- monoclinic Al2Se4Zn in No. 5: PBEsol+D3 atomic volume 22.9 Å^3/atom [experiment: Al2Se4Zn (I-4): volume 23.58 Å³/atom (diffraction)]
- orthorhombic Mo2O9W in No. 65: SevenNet-l3i5 (machine-learned potential) atomic volume 15.6 Å^3/atom
- rhombohedral K2O3Sn2 in No. 166: PBE atomic volume 22.5 Å^3/atom [experiment: volume 21.28 Å³/atom (diffraction)]
- monoclinic AlAs2Ga3P2 in No. 6: MACE-MPA-0 (machine-learned potential) atomic volume 22.3 Å^3/atom
- rhombohedral BGaSb2 in No. 160: MACE-MPA-0 (machine-learned potential) atomic volume 23.7 Å^3/atom
- rhombohedral Br3Cs2F3In2 in No. 160: PET-MAD-S 1.6 (machine-learned potential) atomic volume 28.7 Å^3/atom
- monoclinic GeO12Si4Sn in No. 5: rigid-ion Morse (force field) atomic volume 14.3 Å^3/atom
- AgF in Pm-3m: SevenNet-0 (machine-learned potential) atomic volume 14.1 Å^3/atom [experiment: AgF (Fm-3m): volume 14.89 Å³/atom (diffraction)]
- monoclinic LuO4Ta in No. 13: PET-OMat-S (machine-learned potential) atomic volume 12.6 Å^3/atom [experiment: volume 11.92 Å³/atom (diffraction)]
- In2GaAlSb4 in P1: PBEsol atomic volume 31.8 Å^3/atom
- TiVSi4 in P2/c: LDA atomic volume 12.9 Å^3/atom
- monoclinic S4TaW in No. 8: PBE+D3(BJ) atomic volume 17.9 Å^3/atom
- HfTiVN3 in Imm2: PBE atomic volume 10.2 Å^3/atom
- Cd4TeSe3 in P-43m: PBE atomic volume 31.5 Å^3/atom
- orthorhombic Ag2Br3Li in No. 65: PBEsol atomic volume 22.4 Å^3/atom
- orthorhombic GeLa2Sn2Zn6 in No. 38: r²SCAN atomic volume 21.0 Å^3/atom
- orthorhombic MgO2Sr in No. 62: MACE-MPA-0 (machine-learned potential) atomic volume 14.3 Å^3/atom
- monoclinic PSe5TiTl in No. 12: AM05 atomic volume 28.8 Å^3/atom
- monoclinic Co2GeSi in No. 4: PBEsol atomic volume 11.2 Å^3/atom
- rhombohedral CdO6Sn2Zn in No. 146: MACE-MPA-0 (machine-learned potential) atomic volume 12.7 Å^3/atom
- Pt2GeSi in P21/m: PBE atomic volume 16.1 Å^3/atom
- HfZrTiS6 in R3: r2SCAN+D3(BJ) atomic volume 21.3 Å^3/atom
- orthorhombic Fe2PdPt in No. 47: MACE-MPA-0 (machine-learned potential) atomic volume 14.1 Å^3/atom
- rhombohedral Al3Co3Ti2 in No. 160: PBEsol atomic volume 13.9 Å^3/atom
- KLuS2 in R-3m: PET-OMAD-S (machine-learned potential) atomic volume 24.1 Å^3/atom [experiment: volume 24.61 Å³/atom (301 K, diffraction)]
- TiTaCoAl3 in Amm2: PBEsol atomic volume 14.6 Å^3/atom
- Mg2HfZrO6 in R3: MACE-MPA-0 (machine-learned potential) atomic volume 11.9 Å^3/atom
- theta-Al2O3 in C2/m: PET-OMat-S (machine-learned potential) atomic volume 9.6 Å^3/atom [experiment: volume 9.37 Å³/atom (diffraction)]
- tetragonal BeP2Sn in No. 122: PET-MAD-S 1.6 (machine-learned potential) atomic volume 19.9 Å^3/atom
- cubic Al4CdO8Zn in No. 216: PBE atomic volume 10.3 Å^3/atom
- monoclinic BiGe2SbTe5 in No. 8: PBE atomic volume 33.2 Å^3/atom
- trigonal HgSSeZn in No. 156: PBE atomic volume 25.2 Å^3/atom